Computed values

* HfTiN2S in I4mm, No. 107, -1% biaxial strain in the (001) plane: r²SCAN (remark: without LO-TO splitting) ω_max(Γ) 692 cm⁻¹
* ordered Sr0.5Ca0.5F2 in I4_1/amd, No. 141: PET-MAD-S 1.6 (machine-learned potential) (remark: without LO-TO splitting) ω_max(Γ) 370 cm⁻¹
* FeCo3Pt2 in P2/m: PBEsol (remark: without LO-TO splitting) ω_max(Γ) 282 cm⁻¹
* Ba6Se3TeS2 in C2/m, No. 12: r2SCAN+D4 (remark: without LO-TO splitting) ω_max(Γ) 185 cm⁻¹
* Y6MoO12 in R-3, No. 148, +3% shear strain between [11-20] and [1-100]: r²SCAN (remark: without LO-TO splitting) ω_max(Γ) 763 cm⁻¹
* Zn5Cu4 in I4/mmm, No. 139, at 4 GPa: PBEsol (remark: without LO-TO splitting) ω_max(Γ) 217 cm⁻¹
* TaNbAu2 in P4/mmm: PET-OMat-S (machine-learned potential) (remark: without LO-TO splitting) ω_max(Γ) 177 cm⁻¹
* HgI2 in Cmc2_1, No. 36, at 2 GPa: MACE-MPA-0+D3(BJ) (machine-learned potential) (remark: doubtful; without LO-TO splitting) ω_max(Γ) 123 cm⁻¹ [experimental value: HgI2 (red, P42/nmc) at ambient pressure: highest zone-centre phonon 144 cm⁻¹ (single crystal, B1g mode; some weaker modes not observed, Raman)]
* CdHfN2 in R-3m, No. 166, on the lattice of MgHfN2: LDA (remark: without LO-TO splitting) ω_max(Γ) 703 cm⁻¹
* LaInSe2 in R3m, on the lattice of YInSe2: HSE06 (remark: without LO-TO splitting) ω_max(Γ) 173 cm⁻¹
* InS in Pnnm, No. 58, -3% biaxial strain in the (010) plane: r²SCAN (remark: without LO-TO splitting) ω_max(Γ) 335 cm⁻¹ [experimental value: unstrained InS (Pnnm): highest zone-centre phonon 317.6 cm⁻¹ (single crystal, 300 K, Raman scattering)]
* In3AlP4 in I-42m, -2.4% biaxial strain in the (100) plane, other dimensions held: PBEsol (remark: without LO-TO splitting) ω_max(Γ) 444 cm⁻¹
* LiC in Immm, No. 71: PBEsol (remark: without LO-TO splitting) ω_max(Γ) 1887 cm⁻¹ [experimental value: highest zone-centre phonon 1872 cm⁻¹ (powder, Raman at room temperature)]
* BePb2Sn3Te6 in C2/m: PET-OMat-S (machine-learned potential) (remark: without LO-TO splitting) ω_max(Γ) 551 cm⁻¹
* RbLi2YCl6 in R-3, No. 148, +5.4% shear strain between [0001] and [1-100]: HSE06 (remark: without LO-TO splitting) ω_max(Γ) 315 cm⁻¹
* RuAgZnSn in F-43m, No. 216, on the lattice of RuRhZnSn: PBEsol (remark: doubtful: differences from other cells or methods may come from unequal k-meshes, smearings or other settings; without LO-TO splitting) ω_max(Γ) 207 cm⁻¹
* Na2Li2SnO4 in C2/m, No. 12: SevenNet-l3i5+D3(BJ) (machine-learned potential) (remark: without LO-TO splitting) ω_max(Γ) 617 cm⁻¹
* Mo3S4Se2 in P3m1, No. 156: rVV10 (remark: without LO-TO splitting) ω_max(Γ) 375 cm⁻¹
* rock-salt MgSe in Fm-3m, -0.75% uniaxial strain along [111]: r²SCAN (remark: without LO-TO splitting) ω_max(Γ) 186 cm⁻¹
* Sc2GaAl2N5 in R3m, No. 160: HSE06 (remark: without LO-TO splitting) ω_max(Γ) 773 cm⁻¹
* AgCNS in R3m, No. 160, +1.5% uniaxial strain along [1-100]: PBEsol (remark: without LO-TO splitting) ω_max(Γ) 2164 cm⁻¹ [experimental value: unstrained AgCNS (C2/c): highest zone-centre phonon 2150 cm⁻¹ (powder, Raman)]
* Cu2InAlTeSe3 in P1: HSE06 (remark: without LO-TO splitting) ω_max(Γ) 344 cm⁻¹
* Ga3B2P3Sb2 in R3m, -0.5% biaxial strain in the (0001) plane: PBEsol (remark: without LO-TO splitting) ω_max(Γ) 681 cm⁻¹
* B4NAs3 in Amm2, No. 38: r²SCAN (remark: without LO-TO splitting) ω_max(Γ) 854 cm⁻¹